With HSE06@PBE, we obtain for ordered Sn0.5Si0.5C (P3m1, no. 156) (ordered, space group P3m1, 25% unlike pairs) a theoretical VBM–CBM gap of 2.01 eV. With PET-OMAD-S (machine-learned potential), we obtain for Ga6PN5 (P31m) a C44 of 73.47 GPa, a Voigt-Reuss-Hill Poisson ratio ν_VRH of 0.258, a hardness (Vickers, empirical estimate) of 13.53 GPa, a polycrystalline longitudinal sound velocity of 6.939 km/s, an aggregate shear-wave velocity VS of 3.962 km/s and an elastic-constant Debye temperature TD of 563.5 K. With PBEsol+SOC, we obtain for an atomically thin sheet of tantalum sulfide (TaS2) (in-plane εxx = εyy = +2%) a DOS within ~0.2 eV of EF of 0.726 states/eV per atom, a ΔE vs. the undeformed cell of 11.82 meV atom⁻¹ and an average in-plane stress σ2D (+ tensile, − compressive) of 3.030 N/m. Measurements on HfO2 (P21/c) at ambient pressure find a volume of 11.53 Å³/atom (diffraction). Calculations on monoclinic HfO2 (at 3 GPa) with DFT-PBEsol yield a mean atomic volume of 11.1 Å^3/atom.